Calculated properties

Crystal & Space group & Case & experimental value & Theory & Remark & Result \\
\hline
alpha-Ti & P63/mmc & +1.5% biaxial strain in the (0001) plane & unstrained Ti (P63/mmc): volume 17.66 Å³/atom (diffraction) & MEAM (force field) & - & volume 17.7 Å³/atom \\
CaMg2Bi2 & P-3m1 & - & - & r2SCAN+D3(BJ) & - & mean electron mass 0.30 m_e \\
C$_2$HfSi & P3m1 & - & - & B3LYP & - & calculated smallest direct gap 2.564 eV \\
cubic cadmium telluride & - & -2% equibiaxial strain in (001) & unstrained CdTe (F-43m): volume 34.01 Å³/atom (diffraction) & PET-MAD-S 1.6 (machine-learned potential) & - & volume 34.7 Å³/atom \\
zinc-blende aluminum arsenide & F-43m & - & smallest direct gap 3.13 eV (Γ point) & GW (G₀W₀@PBE) & - & calculated smallest direct gap 2.706 eV \\
NbW$_2$ & P-3m1 & - & - & LDA & - & density of states within about 0.2 eV of the Fermi level 0.450 states/eV per atom; mean Fermi velocity 8.063 10⁵ m/s \\
Al$_2$GaNSb$_2$ & Cm & - & - & PBEsol & - & density 5.031 g/cm³; mean distance to the nearest neighbour 2.175 Å; lattice constant a 13.13 Å; lattice constant b 3.846 Å; lattice constant c 5.477 Å; β of the conventional cell 114.6 ° \\
lithium zinc nitride & F-43m & - & band gap 1.98 eV (photoacoustic spectroscopy) & HSE06@PBE & - & calculated smallest direct gap 1.935 eV \\
alpha′-Ag3In & Pm-3m & - & volume 17.79 Å³/atom (diffraction) & PBEsol & - & volume 17.7 Å³/atom \\
AlAs$_3$In$_2$ & P3m1 & - & - & PET-OMAD-S (machine-learned potential) & - & volume 26.4 Å³/atom \\
half-Heusler TiIrSb & F-43m & - & - & r2SCAN & - & mean electron mass 0.65 m_e \\
cubic boron phosphide & - & 5 GPa & BP (zinc blende, F-43m) at ambient pressure: bulk modulus 174 GPa (powder, 300 K, XRD in diamond anvil cell) & PBEsol & - & bulk modulus 188 GPa \\
KCdP & P4/nmm & - & - & HSE06 & - & calculated smallest direct gap 1.323 eV \\
zinc-blende GaP & F-43m & - & band gap 2.26 eV (cubic, 300 K) & HSE06@PBE & - & calculated band gap 2.26 eV \\
CHf$_2$N & P4/mmm & - & - & PBEsol & - & density of states within about 0.2 eV of the Fermi level 0.219 states/eV per atom; mean Fermi velocity 9.043 10⁵ m/s; Drude plasma energy (mean over directions) 6.481 eV; Drude plasma energy (in the basal plane) 6.338 eV; Drude plasma energy (along c) 6.756 eV; resistivity times mean free path, ρλ (mean over directions) 11.09 10⁻¹⁶ Ω m² \\
CsCl-type HgLu & - & - & - & PBEsol & without LO-TO splitting & top optical phonon 87 cm-1 \\
AlB2-type molybdenum diboride & - & - & a = 3.05 Å (AlB2 (C32) type, boron-deficient, near 70 at.% B, X-ray diffraction), density 7.78 g/cm³ (hexagonal, theoretical density) & PBEsol & - & lattice constant a 3.020 Å; lattice constant c 3.280 Å; density 7.533 g/cm³; mean distance to the nearest neighbour 1.961 Å; shortest distance from Mo to its first shell of neighbours 2.394 Å; longest distance from Mo to its first shell of neighbours 2.394 Å \\
N$_2$Sr$_2$Zn & I4/mmm & +0.75% equibiaxial strain in (001) & - & PBEsol & - & lowest optical phonon at the zone centre (negative if imaginary) 110.4 cm⁻¹; mean lattice thermal conductivity at 300 K 5.704 W/(m K); lattice thermal conductivity across the c axis at 300 K 5.094 W/(m K); lattice thermal conductivity along the c axis at 300 K 6.924 W/(m K); mean lattice thermal conductivity at 300 K with a single isotope of each element 5.815 W/(m K) \\
CaPt$_5$ & P6/mmm & - & - & PBEsol & doubtful & resistivity from phonons at 300 K (along c) 12.17 μΩ cm \\
ordered ZnTe$_{0.5}$Se$_{0.5}$ & P-4m2 & - & - & HSEsol & doubtful: it includes the strain energy of another functional's geometry & energy of mixing from ZnSe and ZnTe in the F-43m structure 24.46 meV/atom \\
NiRu$_3$ & P-6m2 & - & - & r2SCAN & - & density of states within about 0.2 eV of the Fermi level 0.919 states/eV per atom; mean Fermi velocity 4.232 10⁵ m/s \\
cubic indium phosphide & F-43m & -1% equibiaxial strain in (110) & unstrained InP (sphalerite, F-43m): band gap 1.35 eV (at Γ) & GW (G₀W₀@PBE) & - & calculated smallest direct gap 1.309 eV \\
ZrNb3C4 & Pmmm & - & - & PET-MAD-S 1.6 (machine-learned potential) & - & volume 11.7 Å³/atom \\
Al$_2$AsGaP$_2$ & I-4m2 & - & - & PBEsol & - & calculated smallest direct gap 1.608 eV \\